compound; space group; expt.; functional; result
MoYN2; No. 62; -; Boltzmann equation in r2SCAN; "fraction of the phonon thermal conductivity carried by interband tunneling at room temperature (r2SCAN BTE) 1.00 %; average frequency-normalised phonon linewidth at room temperature (Boltzmann transport, r2SCAN) 0.50 %"
chalcopyrite copper gallium sulfide; No. 122; thermal conductivity = 9.3 W/(m K) (295 K); Boltzmann equation in r2SCAN; "fraction of the phonon thermal conductivity carried by interband tunneling at room temperature (r2SCAN BTE) 1.52 %; ratio of maximum to minimum directional lattice thermal conductivity at room temperature from the Boltzmann transport equation with the r2SCAN functional 1.12; lattice thermal conductivity along the least conductive direction at room temperature (r2SCAN) 10.7 W m⁻¹ K⁻¹; average frequency-normalised phonon linewidth at room temperature (Boltzmann transport, r2SCAN) 2.77 %; direction-averaged lattice contribution to the thermal conductivity at room temperature from Boltzmann transport theory at the r2SCAN level 11.07 W m⁻¹ K⁻¹"
calcium tellurite; No. 4; -; Boltzmann equation in r2SCAN; "fraction of the phonon thermal conductivity carried by interband tunneling at room temperature (r2SCAN BTE) 39.10 %; ratio of maximum to minimum directional lattice thermal conductivity at room temperature from the Boltzmann transport equation with the r2SCAN functional 1.96; lattice thermal conductivity along the least conductive direction at room temperature (r2SCAN) 0.646 W m⁻¹ K⁻¹; average frequency-normalised phonon linewidth at room temperature (Boltzmann transport, r2SCAN) 6.29 %; direction-averaged lattice contribution to the thermal conductivity at room temperature from Boltzmann transport theory at the r2SCAN level 1.03 W m⁻¹ K⁻¹"
SnBe2GeAs4; No. 82; -; Boltzmann equation in r2SCAN; "fraction of the phonon thermal conductivity carried by interband tunneling at room temperature (r2SCAN BTE) 0.21 %; r2SCAN anisotropy ratio (max/min) of the lattice thermal conductivity κL at room temperature 1.19; lattice thermal conductivity along the least conductive direction at room temperature (r2SCAN) 26.8 W m⁻¹ K⁻¹; mean phonon Γ/ω (r2SCAN, 300 K) 0.3 %; direction-averaged lattice contribution to the thermal conductivity at room temperature from Boltzmann transport theory at the r2SCAN level 30.24 W m⁻¹ K⁻¹"
Bi4CaO9; No. 13; -; Boltzmann equation in r2SCAN; "fraction of the phonon thermal conductivity carried by interband tunneling at room temperature (r2SCAN BTE) 29.33 %; ratio of maximum to minimum directional lattice thermal conductivity at room temperature from the Boltzmann transport equation with the r2SCAN functional 1.34; smallest principal value of the lattice thermal conductivity tensor at room temperature from the Boltzmann transport equation with r²SCAN 1.37 W m⁻¹ K⁻¹; average frequency-normalised phonon linewidth at room temperature (Boltzmann transport, r2SCAN) 4.31 %; κl,avg at room temperature (r²SCAN) 1.54 W m⁻¹ K⁻¹"
Ba5CrN5; C2/m; -; Boltzmann equation in r2SCAN+rVV10; "fraction of the phonon thermal conductivity carried by interband tunneling at room temperature (r2SCAN BTE) 6.69 %; ratio of maximum to minimum directional lattice thermal conductivity at room temperature from the Boltzmann transport equation with the r2SCAN functional 2.87; smallest principal value of the lattice thermal conductivity tensor at room temperature from the Boltzmann transport equation with r²SCAN 1.26 W m⁻¹ K⁻¹; average frequency-normalised phonon linewidth at room temperature (Boltzmann transport, r2SCAN) 2.69 %; average κ_lat (r2SCAN+vdW, 300 K) 2.74 W m⁻¹ K⁻¹"
chalcopyrite SnBeAs2; No. 122; -; Boltzmann equation in r2SCAN+rVV10; "fraction of the phonon thermal conductivity carried by interband tunneling at room temperature (r2SCAN BTE) 0.46 %; ratio of maximum to minimum directional lattice thermal conductivity at room temperature from the Boltzmann transport equation with the r2SCAN functional 1.14; smallest principal value of the lattice thermal conductivity tensor at room temperature from the Boltzmann transport equation with r²SCAN 23.02 W m⁻¹ K⁻¹; average frequency-normalised phonon linewidth at room temperature (Boltzmann transport, r2SCAN) 0.28 %; direction-averaged lattice contribution to the thermal conductivity at room temperature from Boltzmann transport theory at the r2SCAN level 25.23 W m⁻¹ K⁻¹"
pyrite-type CdSe2; -; -; Boltzmann equation in r2SCAN+rVV10; "fraction of the phonon thermal conductivity carried by interband tunneling at room temperature (r2SCAN BTE) 13.01 %; ratio of maximum to minimum directional lattice thermal conductivity at room temperature from the Boltzmann transport equation with the r2SCAN functional 1.00; vdW-corrected r2SCAN phonon thermal conductivity κph in the direction of poorest heat conduction at room temperature 1.71 W m⁻¹ K⁻¹; average frequency-normalised phonon linewidth at room temperature (Boltzmann transport, r2SCAN) 4.30 %; direction-averaged lattice contribution to the thermal conductivity at room temperature from Boltzmann transport theory at the r2SCAN level 1.71 W m⁻¹ K⁻¹"